Computed values

## HfNb12Se25 (space group Pm)
r²SCAN+rVV10 results
calculated bandgap energy: 0.0 eV

## Ca2ZnH6 (space group P4_2/mnm)
HSEsol results
calculated bandgap energy: 3.2 eV

## AsSeCl (space group P2_1/c)
HSE06 results
calculated bandgap energy: 2.0 eV

## K3AgSn3Se8 (space group P4/nbm)
G0W0 with spin-orbit coupling results
calculated bandgap energy: 2.3 eV
measured: band gap 1.8 eV

## GeSi17C18 (space group Pm)
HSE06+D3 results
calculated bandgap energy: 3.1 eV

## Zr2Sb2O7 (space group C2/c)
HSE06 results
calculated bandgap energy: 3.0 eV

## Mg16Hf16PN31 (space group Fmm2)
r²SCANh results
calculated bandgap energy: 1.5 eV

## W2RuN (space group P6_3/mmc)
r2SCAN results
calculated bandgap energy: 0.0 eV

## NaTi5O4 (space group P63/mmc)
r²SCAN+rVV10 results
calculated bandgap energy: 0.0 eV

## Ag2CuPS4 (space group P-421m)
HSE06 results
calculated bandgap energy: 2.3 eV

## GdMg11FeSi11O36 (space group Pm)
HSEsol results
calculated bandgap energy: 3.4 eV

## anti-Ruddlesden-Popper Ba4Sb2O
HSE06 results
calculated bandgap energy: 1.2 eV